compound & symmetry & case & functional & remark & result & measured \\
\hline
Ni6In2N & Fm-3m & neutral In vacancy, 36-atom cell, from the pure elements & DFT-PBEsol & - & formation energy 2.06 eV & - \\
tetragonal Mg4YPt2 intermetallic & P4_2/mnm & neutral boron in an interstitial position, relative to the pure elements, supercell of 28 atoms & mBEEF & doubtful: it includes the strain energy of another functional's geometry & formation energy 1.20 eV & - \\
Sr2Pt4Ga3Sn & P-4m2 & - & r²SCAN+D3(BJ) & - & density of electronic states g(E) within roughly 0.4 eV on either side of the Fermi level 0.440 states/eV per atom & - \\
rhombohedral Nb3Mo3CoAl intermetallic & R3 & neutral vacancy on the cobalt sublattice, 32-atom supercell & PBEsol+DMFT & - & largest paramagnetic-state d-shell local moment at long times 0.509 μ_B; largest instantaneous d-shell magnetic moment 1.781 μ_B & - \\
tetragonal MnFe4PdNi4 intermetallic & P4mm & platinum incorporated on the iron sublattice (site 2 of 4), 25% Pt doping & DFT-r2SCAN & doubtful & total magnetic moment per cell 16.64 μ_B & - \\
hexagonal BeO (beryllium oxide) & P6_3/m & (0001) surface plane, film thickness 6.9 Å & TASK & - & ionization potential (IP) 7.68 eV & - \\
M-TaYO4 & - & molybdenum incorporated on the tantalum sublattice, 12.5% Mo doping & DFT-r2SCAN & - & total magnetic moment per cell 1 μ_B; highest spin moment of any atom 0.547 μ_B & - \\
PdV2Te6 & C2/m & sheet, 1 layer & PBEsol+DMFT & - & largest paramagnetic-state d-shell local moment at long times 1.259 μ_B; largest instantaneous d-shell magnetic moment 2.208 μ_B; quasiparticle mass renormalization 2.466 & - \\
Ba5SrLa2In8 & I4/mmm & - & SevenNet-0 (machine-learned potential) & - & arithmetic mean of the Voigt and Reuss shear moduli 9.42 GPa; VRH Young's modulus 25.42 GPa; max. Γ phonon freq. (computed cell) 87.54 cm-1; Poisson's ratio (Voigt–Reuss–Hill average) 0.350; longitudinal wave velocity of the polycrystalline aggregate 2.677 km s⁻¹; aggregate shear-wave velocity VS 1.287 km s⁻¹ & - \\
rhombohedral Mg2Zn5S7 (magnesium zinc sulfide) & R3m & cadmium incorporated on the zinc sublattice (site 5 of 5), 1 out of 15 & PET-OMat-S+D3(BJ) (machine-learned potential) & - & substitution energy 0.44 eV & - \\
tetragonal Zn3Hg2S4Se (100) & I-4m2 & film thickness 5.9 Å & DFT (LDA) & doubtful: it includes the strain energy of another functional's geometry & surface energy γ 0.59 J/m² & - \\
AuAsTe & C2/m & (100) surface, 11.5 Å film & r²SCAN+rVV10 & - & calculated VBM–CBM gap 0.00 eV & - \\
CoPt2 & I4/mmm & (110) surface, 3.8 Å film & DFT-r2SCAN & - & density of electronic states g(E) within roughly 0.2 eV on either side of the Fermi level 0.885 states/eV per atom; spin polarization near EF -49.11 %; highest spin moment of any atom 2.347 μ_B & - \\
trigonal HfZr4MoN6 (hafnium zirconium molybdenum nitride) & P3m1 & - & DFT-PBEsol & - & density of electronic states g(E) within roughly 0.4 eV on either side of the Fermi level 0.402 states/eV per atom & - \\
trigonal Cd2ZnSe3 (cadmium zinc selenide) & P3m1 & (11-20) surface plane, film thickness 10.5 Å & DFT-PBEsol & - & calculated VBM–CBM gap 1.35 eV & bulk Cd2ZnSe3 (alloy, P63mc): band gap 1.99 eV (295 K, photoluminescence) \\
Pb7S3Se4 & C2/m & (110) surface, 8.3 Å film & r²SCAN+rVV10 & - & ionization potential (IP) 4.94 eV & - \\
tetragonal Mo4GaSe8 (molybdenum gallium selenide) & I-4m2 & - & BEEF-vdW & doubtful: the smearing may have much effect on the result & highest spin moment of any atom 0.213 μ_B & - \\
orthorhombic Ir3Co intermetallic & Imm2 & (100) surface plane, film thickness 6.7 Å & DFT-PBEsol & - & work function φ 4.91 eV & - \\
AgCuHgSnTe4 & I-4 & neutral Sn vacancy, 32-atom cell & DFT-r2SCAN & doubtful: the moment doesn't fit the electron count, so bands are partly filled on this k-mesh & total magnetic moment per cell 0.752 μ_B; highest spin moment of any atom 0.072 μ_B & - \\
monoclinic ScZrCoSi2 (scandium zirconium cobalt silicide) & C2/m & - & DFT-r2SCAN & - & mean atomic volume 15.8 Å^3/atom & - \\
tetragonal PbSe2 (lead selenide) & I4/mcm & (100) surface plane, film thickness 9.6 Å & HISS+SOC & - & E_vac − E_CBM 4.89 eV & - \\
tetragonal Y4Au3Zn intermetallic & P4/mmm & (110) surface plane, film thickness 7.5 Å & DFT-HSE06 & - & work function φ 3.37 eV & - \\
orthorhombic Fe3Co3Pt2 intermetallic & Fmmm & - & N12 & - & magnetic moment per atom 1.66 μ_B/atom & - \\
tetragonal RhPt4 intermetallic & I4/m & - & SOGGA & - & density of electronic states g(E) within roughly 0.2 eV on either side of the Fermi level 1.897 states/eV per atom & - \\
ZrTaS2Te2 & P3m1 & V substituting for Ta, 1 in 4 & DFT (LDA) & doubtful: it includes the strain energy of another functional's geometry & substitution energy 0.44 eV & - \\
monoclinic Zn2Li2Rb2Te3S & C2 & - & DFT-PBEsol & doubtful: it relaxed to a cell whose proportions differ from the given one's by over 8% & mean atomic volume 27.0 Å^3/atom & - \\
tetragonal NaAgTa2N4 (sodium silver tantalum nitride) & I-4 & - & vdW-DF3-opt1 & - & mean atomic volume 14.9 Å^3/atom & - \\
orthorhombic ScCuSnS3 (scandium copper tin sulfide) & Cmc2_1 & (110) surface plane, film thickness 3.6 Å & DFT-HSE06 & - & ionization potential (IP) 5.59 eV & - \\
monoclinic MgYAg6 intermetallic & C2/m & - & r²SCAN+SOC & - & density of electronic states g(E) within roughly 0.4 eV on either side of the Fermi level 0.369 states/eV per atom & - \\
trigonal Cu3Al intermetallic & P3m1 & (11-20) surface plane, film thickness 6.6 Å & rev-vdW-DF2 & - & work function φ 4.60 eV & - \\
rhombohedral SnS2 (tin sulfide) & R-3m & silver incorporated on the tin sublattice (site 1 of 2), 1 out of 12 & MVS & doubtful: the moment doesn't fit the electron count, so bands are partly filled on this k-mesh & calculated largest energy gap near the Fermi level 0.945 eV; calculated energy of the lowest unoccupied state relative to the highest occupied state 0.000 eV & undoped SnS2 (P-3m1): band gap 2.28 eV (single crystal, XPS and inverse photoemission) \\
rhombohedral YSc5InN7 (yttrium scandium indium nitride) & R3m & neutral vacancy on the scandium sublattice (site 4 of 5), 42-atom supercell & DFT (LDA) & doubtful: the moment doesn't fit the electron count, so bands are partly filled on this k-mesh & total magnetic moment per cell 0.875 μ_B; highest spin moment of any atom 0.084 μ_B & - \\